Debye temperature, by material and method

### FeB-type TiB
| source | value | notes |
|---|---|---|
| HSE06 | 1021 K | calculated |
| PBEsol | 978.5 K | calculated |
| r2SCAN | 985.6 K | calculated |
| lab | 662 K | calorimetric, traces of TiB2, low-temperature specific heat |

### PbTaSe2 (P-6m2)
| source | value | notes |
|---|---|---|
| PBE | 166 K | calculated |
| PBEsol | 157 K | calculated |
| r2SCAN | 167 K | calculated |
| lab | 145 K | single crystal, calorimetric, low-temperature heat capacity |
| lab | 161 K | from the low-temperature heat capacity, on a single crystal |
| lab | 144 K | single crystal, calorimetric, low-temperature heat capacity |

### LaRhSi3 (I4mm)
| source | value | notes |
|---|---|---|
| r2SCAN | 418 K | calculated |
| lab | 357 K | BaNiSn3-type tetragonal, ceramic, calorimetric, specific heat |

### CsAu (Pm-3m)
| source | value | notes |
|---|---|---|
| PBEsol | 104.3 K | calculated |
| r2SCAN | 105 K | calculated |
| LDA | 109.5 K | calculated |
| lab | 72 K | CsCl type, from Moessbauer data, at 1 bar, Au-197 Moessbauer |

### CaMn2As2 (P-3m1)
| source | value | notes |
|---|---|---|
| r2SCAN | 347 K | calculated |
| lab | 297 K | trigonal CaAl2Si2-type, single crystal, calorimetric, heat capacity |

### hcp Re (P63/mmc)
| source | value | notes |
|---|---|---|
| HSE06 | 410 K | calculated |
| PBE+D3 | 402 K | calculated |
| PBE | 391 K | calculated |
| lab | 416 K | low-temperature value |
| lab | 430 K | compiled low-temperature limit |
| lab | 415 K | calorimetric, low-temperature specific heat |

### NbO (Pm-3m)
| source | value | notes |
|---|---|---|
| PBEsol | 671 K | calculated |
| LDA | 672.2 K | calculated |
| r2SCAN | 665 K | calculated |
| lab | 657 K | ordered defect NaCl, calorimetric, extrapolated to 0 K |

### rock-salt ThN (Fm-3m)
| source | value | notes |
|---|---|---|
| r2SCAN | 357 K | calculated |
| rVV10 | 349.4 K | calculated |
| PBEsol | 356.3 K | calculated |
| lab | 284 K | calorimetric |

### chalcopyrite AgInS2
| source | value | notes |
|---|---|---|
| PBE | 210.8 K | calculated |
| r2SCAN | 203 K | calculated |
| PBEsol | 210.9 K | calculated |
| lab | 201 K | chalcopyrite |

### YNi3Al9 (R32)
| source | value | notes |
|---|---|---|
| r2SCAN | 599 K | calculated |
| lab | 566 K | ordered ErNi3Al9 type, rhombohedral, calorimetric, relaxation calorimetry |

### Nd2S3 (Pnma)
| source | value | notes |
|---|---|---|
| r2SCAN | 311 K | calculated |
| lab | 387 K | α, calorimetric, Debye fit to data above 150 K |

### filled skutterudite LaFe4As12
| source | value | notes |
|---|---|---|
| r2SCAN | 466 K | calculated |
| lab | 421 K | polycrystal, calorimetric, relaxation calorimetry |
| lab | 373 K | filled skutterudite, calorimetric, Debye term for 16 Fe4As12 atoms, La as Einstein oscillator, specific heat |